MoSi2-type Ti₂Zn, (001)-oriented surface, 10.7 Å film by GGA-PBE (remark: doubtful: it includes the strain energy of another functional's geometry) -> surface energy 2.29 J/m2
hcp Cu (space group No. 194), (101̄1)-oriented surface, 9.8 Å film by SCAN -> work function 4.66 eV [experiment: Cu (Fm-3m): work function = 4.7 eV (approximate value, photoelectric)]
CrTaC₂ (space group No. 174) by revPBE -> density of states within about 0.4 eV of the Fermi level 0.460 states/eV per atom
InTe (space group No. 160) by PBE+D3(BJ) -> volume 35.2 Å³/atom [experiment: InTe (Fm-3m): volume = 29.22 Å³/atom (diffraction)]
Mg₄SSe₂Te (space group No. 8), neutral S-on-Te antisite, 32-atom cell, from the pure elements by rSCAN (remark: doubtful: it includes the strain energy of another functional's geometry) -> formation energy -1.19 eV
NbSSe (space group P-6m2), neutral Nb vacancy (next to 6 S), 24-atom cell by PBE+D3(BJ) -> mean outward shift of the defect site's first shell of neighbours 0.030 Å, largest shift of a host atom 0.080 Å
MgZnO2 (space group P-4m2) by GGA-PBEsol -> bulk modulus 133 GPa
rhombohedral Bi₂Se₃ (space group No. 166), 2D form, 2 layers by PBE0@PBE -> electron affinity 4.68 eV
SnSi5C6 (space group P3m1) by GGA-PBE -> elastic constant C13 49.80 GPa, elastic constant C33 484.4 GPa, elastic constant C44 136.4 GPa
Sr₂SeS (space group No. 129), Sb at the Se position (site 2 of 2), 12.5% Sb by GGA-PBE -> lattice constant a 4.397 Å, lattice constant c 24.85 Å, mean distance from the doped site to its 6 nearest neighbours 3.190 Å, change in volume per atom 1.511 %
TiSi4C5 (space group R3m), neutral C vacancy (site 3 of 5), 40-atom cell, from the pure elements by MACE-MPA-0 (machine-learned potential) -> formation energy 1.78 eV
D019 Ti3Ga (space group P63/mmc), Mn substituting for Ti, 1 in 18 by r2SCAN meta-GGA (remark: doubtful: the moment doesn't fit the electron count, so bands are partly filled on this k-mesh) -> net spin moment of the cell 1.79 μB, largest spin moment on one atom 3.513 μB
NaCl-type BaSe, (110)-oriented surface, 4.7 Å film by r2SCAN meta-GGA -> electron affinity 1.45 eV [experiment: BaSe (cubic, Fm-3m): electron affinity = 0.95 eV (298 K)]
Mg₂CdZnO₄ (space group No. 160), (112̄0)-oriented surface, 7.8 Å film by GGA-PBE -> electron affinity 4.50 eV
zincblende SnGe, (110)-oriented surface, 11.0 Å film, hydrogen-capped by GGA-PBE -> computed band gap 0.33 eV
Mn (space group No. 225), (001)-oriented surface, 13.8 Å film by GGA-PBE (remark: doubtful) -> density of states within about 0.2 eV of the Fermi level 1.587 states/eV per atom
AuZn (space group No. 194), neutral Au-on-Zn antisite, 32-atom cell by GGA-PBEsol -> mean outward shift of the defect site's first shell of neighbours 0.106 Å, largest shift of a host atom 0.115 Å
HfTiC₂ (space group No. 123) by PET-MAD-S 1.6 (machine-learned potential) -> shear modulus (Hill average) 176.5 GPa, Young's modulus (Hill average) 418.7 GPa, elastic constant C11 457.4 GPa, elastic constant C12 127.4 GPa, elastic constant C13 84.87 GPa, elastic constant C33 489.9 GPa
Zn6S2SeTe3 (space group P3m1), neutral Li interstitial, 36-atom cell by GGA-PBEsol -> largest shift of a host atom 0.217 Å
vacancy-ordered double perovskite K₂PtBr₆, (111)-oriented surface, 17.3 Å film by HSE06@PBE -> electron affinity 4.80 eV
anatase TiO₂, (110)-oriented surface, 5.3 Å film by LDA+U -> electron affinity 4.22 eV [experiment: TiO2 (anatase, I41/amd): electron affinity = 3.9 eV]
Be₂B, (111)-oriented film, about 11 Å thick, with Ti for the outermost Be by GGA-PBEsol -> magnetic moment 0.14 μB/atom
SiGe₂N₄ (space group No. 11), (010)-oriented surface, 4.5 Å film by r2SCAN meta-GGA -> ionization potential 6.19 eV
TaN, (112̄0)-oriented film, about 9 Å thick, with W for the outermost Ta by GGA-PBEsol -> mean distance to the nearest neighbour 2.131 Å, height between the outermost atoms 7.030 Å, distance from a replaced site to the nearest atom of the rest of the film 2.028 Å